Calculated properties

Compound  Space group  System  lab value  Functional  Result
NbO₆Sr₂Ti  I4/m  under uniaxial strain of +3% in the [110] direction  -  DFT-PBEsol  density of states within about 0.2 eV of the Fermi level 0.215 states/eV per atom; energy relative to the unstrained cell 9.207 meV/atom; uniaxial stress, positive in tension 7.710 GPa
AlAs₅Ga₂La₂  I-4m2  -  -  HISS  calculated band gap 0.7 eV
ordered Cd₀.₂Zn₀.₈Se  R3m  (0001)-plane biaxial strain: -1.5%  -  DFT-HSE06  strain normal to the (0001) plane 0.988 %
rock-salt CdO  -  (001)-plane biaxial strain: -1.6%  unstrained CdO (Fm-3m): volume = 12.95 Å³/atom (diffraction)  DFT-HSE06  volume 13 Å³ per atom
AlCs₂Te₄V  C2  -  -  DFT-PBEsol  bulk modulus 12 GPa
Ge₂Ti  P6₂22  -  Ge2Ti (Fddd): band gap = 0 eV (metallic, no gap)  DFT-HSE06  calculated band gap 0.0 eV
AsMn₂NSr  Cmcm  -  -  DFT-PBEsol  largest spin moment on one atom 2.175 μB
C₂CoSc  Amm2  -  -  DFT-PBEsol  formation energy -0.4 eV per atom
AuMoPt₂  P4/mmm  using the MoPt₂Cu cell parameters  -  HSE12s  density of states within about 0.2 eV of the Fermi level 0.381 states/eV per atom; mean Fermi velocity 6.735 10⁵ m/s
MgO  Fm-3m  +1.6% uniaxial strain along [110]  -  PET-OMAD-S (machine-learned potential)  energy relative to the unstrained cell 2.277 meV/atom; uniaxial stress, positive in tension 4.810 GPa
Ca₃O₄Zn  Cmmm  -  -  MACE-MPA-0 (machine-learned potential)  formation energy -2.6 eV per atom
HfTi3Zn2  P4mm  -  -  PET-OMat-S (machine-learned potential)  elastic constant C44 90.41 GPa; Poisson's ratio (Hill average) 0.296; longitudinal speed of sound in a polycrystal 4.817 km/s; transverse speed of sound in a polycrystal 2.594 km/s; elastic Debye temperature 334.1 K
CCl₂La₂  P-3m1  using the Gd₂CCl₂ cell parameters  -  HSE06+D3(BJ)  calculated band gap 0.7 eV
ordered CaMgSi₁.₅Ge₁.₅  Pm  -  -  PET-OMAD-S (machine-learned potential)  shear modulus (Hill average) 17.44 GPa; Young's modulus (Hill average) 46.70 GPa; highest zone-centre vibration of the computed cell 385.6 cm⁻¹; energy of mixing from CaMgSi3 and CaMgGe3 in the Pmn21 structure -33.03 meV/atom; Poisson's ratio (Hill average) 0.339; longitudinal speed of sound in a polycrystal 4.775 km/s
BaCu₂GeS₃Se  P1  (100)-plane biaxial strain: -1%  -  r²SCAN+D3(BJ)  volume 22 Å³ per atom
Ag₂SrY  P4/mmm  -  -  MS-B86bl  volume 27 Å³ per atom